PBE gives La₂YLuO₆ [Pm] (uniaxial strain ∥ [001]: -1%) an a-axis length of 6.069 angstrom, a cell parameter along the b axis of 3.892 angstrom, a c lattice constant of 6.390 angstrom, a density of 7.023 g/cc, an average distance from each atom to its closest neighbor of 2.274 angstrom and a shortest La–neighbor distance in the first coordination shell of 2.334 angstrom.
PBEsol gives Cd₃HgTe₄ [Cm] (biaxially strained by -1% in the (100) plane) an a-axis length of 15.35 angstrom, a cell parameter along the b axis of 4.554 angstrom, a c lattice constant of 7.877 angstrom, a density of 6.416 g/cc, an average distance from each atom to its closest neighbor of 2.800 angstrom and a shortest Te–neighbor distance in the first coordination shell of 2.798 angstrom.
Experiment gives unstrained NaS (β, Li2O2 type, P63/mmc) a = 4.494, c = 10.228 Å (X-ray diffraction) and a density of 2.05 g/cm³. PBEsol predicts that β-disodium disulfide [P6₃/mmc] (biaxially strained by +0.5% in the (0001) plane) has an a-axis length of 4.478 angstrom, a c lattice constant of 10.02 angstrom, a density of 2.102 g/cc, an average distance from each atom to its closest neighbor of 2.517 angstrom, a shortest Na–neighbor distance in the first coordination shell of 2.801 angstrom and a d_max from Na to its first coordination shell of 2.952 angstrom.
PBEsol gives Pd₂Ni₂GeSi [P-6m2] an a-axis length of 4.137 angstrom, a c lattice constant of 5.195 angstrom, a density of 9.293 g/cc and an average distance from each atom to its closest neighbor of 2.441 angstrom.
PBEsol gives InGaNAs [P3m1] (biaxially strained by +2% in the (0001) plane) an a-axis length of 3.831 angstrom, a c lattice constant of 18.26 angstrom, a density of 5.868 g/cc, an average distance from each atom to its closest neighbor of 2.208 angstrom, a shortest Ga–neighbor distance in the first coordination shell of 1.912 angstrom and a d_max from Ga to its first coordination shell of 2.450 angstrom.
PBE predicts that InAl₂As₃ [Imm2] has an a-axis length of 4.151 angstrom, a cell parameter along the b axis of 12.45 angstrom, a c lattice constant of 5.875 angstrom, a density of 4.306 g/cc and an average distance from each atom to its closest neighbor of 2.505 angstrom.
In the lab, LiBa3N (P63/mmc) shows a = 8.182, c = 6.922 Å (powder X-ray diffraction). r2SCAN gives hexagonal antiperovskite LiBa₃N an a-axis length of 8.272 angstrom, a c lattice constant of 6.872 angstrom, a density of 3.530 g/cc and an average distance from each atom to its closest neighbor of 2.996 angstrom.
PBEsol predicts that VNiSi [F-43m] (biaxially strained by +3% in the (111) plane) has an a-axis length of 5.489 angstrom, a density of 5.540 g/cc, an average distance from each atom to its closest neighbor of 2.327 angstrom, a shortest V–neighbor distance in the first coordination shell of 2.328 angstrom, a d_max from V to its first coordination shell of 2.393 angstrom and a relative change in the (111) interplanar spacing of -2.240 %.
PBE gives K₂TaNbO₆ [P4mm] an a-axis length of 4.011 angstrom, a c lattice constant of 8.220 angstrom, a density of 5.625 g/cc and an average distance from each atom to its closest neighbor of 2.119 angstrom.
PBEsol predicts that Li4In2GaAs [R-3m] (+1.6% uniaxial strain along [11-20]) has an a-axis length of 4.580 angstrom, a c lattice constant of 22.64 angstrom, a density of 4.814 g/cc, an average distance from each atom to its closest neighbor of 2.725 angstrom, a shortest As–neighbor distance in the first coordination shell of 2.659 angstrom and a d_max from As to its first coordination shell of 2.792 angstrom.
PBEsol gives Mg4SSeTe2 [Pmm2] an a-axis length of 4.335 angstrom, a cell parameter along the b axis of 8.685 angstrom, a c lattice constant of 6.058 angstrom, a density of 3.374 g/cc and an average distance from each atom to its closest neighbor of 2.580 angstrom.
PBE predicts that BiSbO₂Te₂ [Cmmm] (at p = 3 GPa) has an a-axis length of 7.294 angstrom, a cell parameter along the b axis of 11.77 angstrom, a c lattice constant of 3.287 angstrom, a density of 7.272 g/cc, an average distance from each atom to its closest neighbor of 2.445 angstrom and a shortest O–neighbor distance in the first coordination shell of 2.138 angstrom.